## Ta2NbWMo2 (Cmm2), Hf substituting for Nb, 1 in 4
GGA-PBEsol results
D(E) averaged from about 0.4 eV below to about 0.4 eV above EF: 0.737 states/eV per atom

## altaite (lead telluride), (001) slab, 16.1-Å-thick slab
SCAN results
ionization energy: 4.62 eV
measured: PbTe (Fm-3m): ionisation energy 4.9 eV (photoemission threshold)

## tetragonal CdBe4Se5 (I-4m2, no. 119)
LAK results
calculated lowest direct band-gap energy E_dir: 3.209 eV

## ScBiSb2Te6, neutral V_Te (site 2 of 6) in a sheet, supercell size: 20 atoms, reference: pure elements
GGA-PBEsol results
ΔEf: 1.45 eV

## trigonal Bi6TeSe5 (P3m1, no. 156), neutral V_Se (site 2 of 5), supercell size: 36 atoms, reference: pure elements
PBE+D3(BJ) results
ΔEf: 1.91 eV

## costibite (cobalt antimony sulfide)
GGA-PBEsol results
average volume per atom: 16.4 Å³/atom
measured: volume 17.15 Å³/atom (diffraction)

## β-lead fluoride (111) surface, 3.4-Å-thick slab
HSE06@PBE results
calculated bandgap: 4.90 eV
measured: bulk PbF2 (cubic, Fm-3m): band gap 5.0 eV

## TlVO3 (Pbcm), (010) surface, 11.0 Å film
GGA-PBEsol results
ionization energy: 6.86 eV

## orthorhombic antimony telluride (Sb2Te3) (Pnma, no. 62), 2D sheet, 1L
PBE+D3(BJ) results
calculated bandgap: 0.79 eV
measured: Sb2Te3 (phase not stated): band gap 0.3 eV (approximate value, p-type)

## NaBi (P4/mmm), (110) surface, 9.6 Å film
PET-MAD-S 1.6 (machine-learned potential) results
surface formation energy: 0.25 J m-2

## tetragonal MnFeNi (I4mm, no. 107)
PET-OMat-S (machine-learned potential) results
remark: not the ground state
K0: 96 GPa

## hexagonal WSSe (P-6m2, no. 187)
GGA-PBE results
calculated largest Eg near the Fermi energy: 0.714 eV
calculated energy of the lowest unoccupied state relative to the highest occupied state: 0.714 eV
measured: WSSe (P3m1): optical gap 1.84 eV (film, 1 layer, photoluminescence band centre)